Simulation summary

compound & symmetry & method & remark & result & measured \\
\hline
Pd$_{2}$Ti$_{3}$Te & I4/mmm, No. 139 & DFT-r2SCAN & the magnetic order is undecided & maximum on-site magnetic moment 0.88 μ_B; J$_{s}$ 0.13 T; magnitude of the spin polarization at the Fermi level 18 %; energy of the lowest non-ferromagnetic order relative to the ferromagnetic state -12 meV per magnetic atom & - \\
Sn$_{4}$NiFe$_{4}$ & C2/m, No. 12 & DFT-r2SCAN & - & maximum on-site magnetic moment 2.85 μ_B; J$_{s}$ 0.81 T; magnitude of the spin polarization at the Fermi level 25 % & - \\
GdSeI & Pmmn, No. 59 & r2SCAN+rVV10 & - & maximum on-site magnetic moment 6.99 μ_B; J$_{s}$ 0.00 T; energy of the lowest non-ferromagnetic order relative to the ferromagnetic state -4 meV per magnetic atom & - \\
V$_{6}$LiO$_{7}$ & C2/m, No. 12 & DFT-r2SCAN & - & maximum on-site magnetic moment 1.97 μ_B; J$_{s}$ 0.00 T; magnitude of the spin polarization at the Fermi level 0.00 %; energy of the lowest non-ferromagnetic order relative to the ferromagnetic state -335 meV per magnetic atom & - \\
Nb$_{3}$Ga$_{4}$O$_{14}$ & P-1, No. 2 & DFT-r2SCAN & the magnetic order is undecided & maximum on-site magnetic moment 0.72 μ_B; J$_{s}$ 0.05 T; energy of the lowest non-ferromagnetic order relative to the ferromagnetic state 0.0 meV per magnetic atom & - \\
Ag4CrF7 & P21 & DFT-r2SCAN & the magnetic order is undecided & maximum on-site magnetic moment 2.39 μ_B; J$_{s}$ 0.21 T; energy of the lowest non-ferromagnetic order relative to the ferromagnetic state 0.0 meV per magnetic atom & - \\
Ga$_{3}$Ti$_{5}$ & P6$_{3}$/mcm, No. 193 & DFT-r2SCAN & - & maximum on-site magnetic moment 0.47 μ_B; J$_{s}$ 0.16 T; magnitude of the spin polarization at the Fermi level 44 %; energy of the lowest non-ferromagnetic order relative to the ferromagnetic state 8 meV per magnetic atom & - \\
Sn$_{2}$Pt$_{3}$Rh$_{7}$ & P-3m1, No. 164 & DFT-r2SCAN & - & maximum on-site magnetic moment 0.53 μ_B; J$_{s}$ 0.00 T; magnitude of the spin polarization at the Fermi level 0.00 %; energy of the lowest non-ferromagnetic order relative to the ferromagnetic state -15 meV per magnetic atom & - \\
VCoSr$_{2}$AsO$_{3}$ & P4/nmm, No. 129 & DFT-r2SCAN & the magnetic order is undecided & maximum on-site magnetic moment 1.35 μ_B; J$_{s}$ 0.00 T; magnitude of the spin polarization at the Fermi level 0.00 %; energy of the lowest non-ferromagnetic order relative to the ferromagnetic state -1 meV per magnetic atom & - \\
orthorhombic dimanganese boride & - & DFT-r2SCAN & - & maximum on-site magnetic moment 2.55 μ_B; J$_{s}$ 0.00 T; magnitude of the spin polarization at the Fermi level 0.00 %; energy of the lowest non-ferromagnetic order relative to the ferromagnetic state -316 meV per magnetic atom & - \\
WFeBa$_{2}$O$_{8}$ & I-4, No. 82 & DFT-r2SCAN & - & maximum on-site magnetic moment 1.28 μ_B; J$_{s}$ 0.00 T; energy of the lowest non-ferromagnetic order relative to the ferromagnetic state -1 meV per magnetic atom & - \\
Co$_{3}$O$_{6}$H$_{2}$ & Pnma, No. 62 & r2SCAN+U & - & maximum on-site magnetic moment 0.43 μ_B; J$_{s}$ 0.00 T; energy of the lowest non-ferromagnetic order relative to the ferromagnetic state -5 meV per magnetic atom & - \\
GdAg15Al7[BO3(OH)](BO4)7 & P1 & HSEsol & the magnetic order is undecided & maximum on-site magnetic moment 6.79 μ_B; J$_{s}$ 0.12 T & - \\
Pt$_{2}$PdCo$_{3}$ & P6$_{3}$/mcm, No. 193 & DFT-r2SCAN & - & maximum on-site magnetic moment 2.16 μ_B; J$_{s}$ 1.02 T; magnitude of the spin polarization at the Fermi level 69 %; energy of the lowest non-ferromagnetic order relative to the ferromagnetic state 72 meV per magnetic atom & - \\
iron monogermanide & Immm, No. 71 & DFT-r2SCAN & - & maximum on-site magnetic moment 2.40 μ_B; J$_{s}$ 0.00 T; magnitude of the spin polarization at the Fermi level 0.00 %; energy of the lowest non-ferromagnetic order relative to the ferromagnetic state -34.9 meV per magnetic atom & FeGe (B35-type hexagonal kagome (CoSn type), P6/mmm): ordered moment 1.5 μB (single crystal, for Fe, neutron scattering); FeGe (cubic B20, P213): saturation moment per atom 0.5 μB \\
SnAg$_{6}$F$_{12}$ & R-3, No. 148 & DFT-r2SCAN & the magnetic order is undecided & maximum on-site magnetic moment 0.22 μ_B; J$_{s}$ 0.08 T; magnitude of the spin polarization at the Fermi level 100 %; energy of the lowest non-ferromagnetic order relative to the ferromagnetic state 4 meV per magnetic atom & - \\